Computed values

When Ba2Rh5Sn4 in Fmmm is calculated with r2SCAN meta-GGA, the interband ε2 (3 eV) is 8.4 and the interband ε2 (5 eV) is 6.1.
When Rb₃Tm₂BiTe₆ in #12 is calculated with r²SCAN+rVV10, the electron mass (at 8° from the normal to the ab plane) is 0.64 m_e, the electron mass (along b) is 1.1 m_e and the electron mass (at 8° from a) is 1.1 m_e.
When HfZr3Bi2P2 in P3m1 is calculated with r2SCAN meta-GGA, the nearest neighbours (Hf–P) is 2.58 Å, the nearest neighbours (Zr–P) is 2.60 Å, the nearest neighbours (Hf–Bi) is 3.01 Å and the nearest neighbours (Zr–Bi) is 3.03 Å.
When Mg₃Ni₂Ir₃B in #189 is calculated with r2SCAN meta-GGA, the reflectance (450 nm) is 52 %, the reflectance (550 nm) is 54 %, the reflectance (633 nm) is 55 % and the reflectance (650 nm) is 54 %.
When Zn₃AsICl₂ in #6 is calculated with r²SCAN+rVV10, the field gradient Vzz (As) is -3.99 ×10²¹ V/m², the field gradient's asymmetry (As) is 0.74, the quadrupole coupling size (As) is 30.0 MHz, the highest NQR line (As) is 16.3 MHz, the field gradient Vzz (I) is -22.2 ×10²¹ V/m² and the field gradient's asymmetry (I) is 0.13.
We ran r2SCAN meta-GGA on Lu₂CTe in #194 and found that its mean Bader charge (Lu) is 1.77 e, its mean Bader charge (C) is -2.28 e and its mean Bader charge (Te) is -1.26 e.
We ran r2SCAN meta-GGA on HfZrFeCu in #216 and found that its nearest neighbours (Hf–Fe) is 2.78 Å and its nearest neighbours (Zr–Cu) is 2.78 Å.
When double perovskite Sr₂YNbO₆ is calculated with r2SCAN meta-GGA, the shear modulus is 77.5 GPa, the Young's modulus is 198 GPa, the Poisson ratio is 0.28, the density is 5.34 g/cm³, the hydrostatic bulk modulus is 147 GPa and the universal anisotropy index is 0.10.
We ran r²SCAN shifted to the HSE06 gap on CuB4O7 in Cmcm and found that its refractive index at 589 nm (along a) is 1.77, its refractive index at 589 nm (along b) is 1.71 and its refractive index at 589 nm (along c) is 1.83.
We ran r2SCAN meta-GGA on SrRhAs₂ in #44 and found that its colour CIELAB (L*) is 71, its colour CIELAB (a*) is -2, its colour CIELAB (b*) is -1 and its colour CIELAB (C*) is 2.
Measurements on C5H7Cl2N5O (Pnma) find a volume of 10.86 Å³/atom (100 K, diffraction). We ran r²SCAN+rVV10 on C₅H₇Cl₂N₅O in #62 and found that its volume is 11 Å³/atom.
We ran r2SCAN meta-GGA on Pd₂PtAu in #160 and found that its magnetisation is 0.16 T and its spin polarisation at Fermi level is -35 %.
We ran r²SCAN+rVV10 on chalcopyrite CdSnP₂ and found that its electrons per atom (filled shells, Cd 4d) is 10, its band centre from the valence band top (filled shells, Cd 4d) is -8.36 eV, its electrons per atom (filled shells, Sn 5s) is 1.2, its band centre from the valence band top (filled shells, Sn 5s) is -8.40 eV, its electrons per atom (filled shells, Sn 5p) is 2.2 and its electrons per atom (filled shells, P 3p) is 4.1.
We ran r2SCAN meta-GGA on AcCoN₃ in #12 and found that its electrons per atom (filled shells, Co 3d) is 7.5, its band centre from the valence band top (filled shells, Co 3d) is -2.06 eV, its electrons per atom (filled shells, Ac 6d) is 1.4, its band centre from the valence band top (filled shells, Ac 6d) is -3.38 eV, its electrons per atom (filled shells, Ac 5f) is 0.4 and its band centre from the valence band top (filled shells, Ac 5f) is -3.23 eV.
We ran r2SCAN meta-GGA on Li2AgAs in P63/mmc and found that its nearest neighbours (Ag–As) is 2.59 Å and its nearest neighbours (Li–As) is 2.61 Å.
We ran r²SCAN+U on Ba₂CoF₆ in #139 and found that its electron density of states mass is 34 m_e, its effective density of conduction states at 300 K is 4.9e+21 per cm³, its distance to the next conduction band of its spin is 0.96 eV, its hole mass is 36 m_e, its hole density of states mass is 17 m_e and its effective density of valence states at 300 K is 1.7e+21 per cm³.
We ran r2SCAN meta-GGA on La₃ZnAlS₇ in #173 and found that its bulk modulus is 59 GPa.
When CaZn2Ga2 in I4/mmm is calculated with r2SCAN meta-GGA, the interband ε2 (3 eV) is 17 and the interband ε2 (5 eV) is 5.7.
We ran r²SCAN+rVV10 on Ba₃AlSe₄Cl in #62 and found that its energy of formation is -2.2 eV/atom.
We ran r²SCAN+U+rVV10 on CuMn₂O₆ in #162 and found that its interband ε2 (3 eV) is 5.3 and its interband ε2 (5 eV) is 4.3.
We ran r²SCAN+U on Mg2SnVO6 in P1 and found that its mean Bader charge (Mg) is 1.76 e, its mean Bader charge (Sn) is 2.54 e, its mean Bader charge (V) is 2.24 e and its mean Bader charge (O) is -1.38 e.
When Cs₂KCrCl₆ in #225 is calculated with r²SCAN+U+rVV10, the electrons per atom (filled shells, Cl 3p) is 5.6 and the band centre from the valence band top (filled shells, Cl 3p) is -1.25 eV.
We ran r²SCAN+rVV10 on SbH₃F₈ in #4 and found that its energy of formation is -2.0 eV/atom.
When Rb₂Au₂UTe₄ in #12 is calculated with r²SCAN+rVV10, the nearest neighbours (Au–Te) is 2.68 Å, the nearest neighbours (U–Te) is 3.12 Å and the nearest neighbours (Rb–Te) is 3.69 Å.